Simulation summary

- trigonal selenium [No. 152], ε_[0001] = +2%, uniaxial: HSE06+D3(BJ) theoretical smallest direct gap 1.387 eV [measured: unstrained Se (P3221): smallest direct gap = 1.95 eV (at an unstated temperature)]
- Fr2Ag2TiTe4 [No. 21]: DFT-PBEsol (remark: doubtful) hole mass (harmonic mean over directions) 0.715 m_e
- ReFe2In [No. 225], constrained to the MnFe2In lattice: DFT-PBEsol density of states within about 0.2 eV of the Fermi level 1.044 states/eV per atom, mean Fermi velocity 2.082 10⁵ m/s, spin polarisation near the Fermi level 55.28 %, largest spin moment on one atom 0.950 μB
- PbSnTe2 [No. 166]: DFT-r2SCAN lattice constant a 4.561 Å, lattice constant c 44.77 Å, density 7.180 g/cm³, mean distance to the nearest neighbour 3.217 Å
- CaZn2Ga2N4 [No. 8]: DD-PBE0+SOC theoretical band gap 2.17 eV
- MgPd2Ag [No. 123]: SevenNet-0 (machine-learned potential) (remark: doubtful: it relaxed to a cell whose proportions differ from the given one's by over 8%) energy of formation -0.44 eV per atom
- Mo2N (dimolybdenum nitride) [No. 162], constrained to the Nb2N lattice: DFT-PBEsol density of states within about 0.2 eV of the Fermi level 0.688 states/eV per atom
- Al6N5P [No. 157]: DFT-r2SCAN volume 11.7 Å³ per atom
- MnPSe4 [P-1]: DFT-r2SCAN density of states within about 0.4 eV of the Fermi level 0.278 states/eV per atom, spin polarisation near the Fermi level 10.22 %, largest spin moment on one atom 3.006 μB
- γ′-trinickel aluminide, ε_[001] = +2%, uniaxial: optB86b-vdW density of states within about 0.2 eV of the Fermi level 0.917 states/eV per atom, mean Fermi velocity 2.384 10⁵ m/s, spin polarisation near the Fermi level -40.20 %, largest spin moment on one atom 0.251 μB, energy relative to the unstrained cell 1.815 meV/atom, uniaxial stress, positive in tension 2.752 GPa [measured: unstrained Ni3Al (cubic Cu3Au type (L1_2), Pm-3m): ordered moment = 0.075 μB (for Ni, magnetisation)]
- TaIrSi [F-43m]: MN12-L hole mass (harmonic mean over directions) 0.655 m_e
- Ba2RuH6 [No. 225]: revTPSS volume 14.1 Å³ per atom